Simulation summary

Within DFT-r2SCAN, MoN2 (P63/mmc) is found to have a net moment of 0.00 μB/atom.
Within r²SCAN+U, monoclinic MgFeInO4 (P2/m) is found to have a net moment of 0.00 μB/atom.
Within DFT-r2SCAN, orthorhombic MnAuSi2 (Pmm2) (remark: the magnetic order is undecided) is found to have a net moment of 0.21 μB/atom.
tetragonal ZrNiCu2 (P4/mmm) was studied in DFT-r2SCAN, where its net moment equals 0.00 μB/atom.
Within DFT-r2SCAN, tetragonal Li3MgBe2P3 (I4mm) is found to have a net moment of 0.00 μB/atom.
monoclinic LaNbF7 (P2_1/c) was studied in r²SCAN+rVV10, where its net moment equals 0.11 μB/atom.
tetragonal Heusler Rh2CoSb was studied in DFT-r2SCAN, where its net moment equals 0.55 μB/atom. Measurements on it find a saturation moment per atom of 0.65 μB (tetragonal D0_22 Heusler, single crystal, 2 K, magnetometry).
trigonal ScAl4Bi4 (P-3m1) was studied in r²SCAN+rVV10, where its net moment equals 0.00 μB/atom.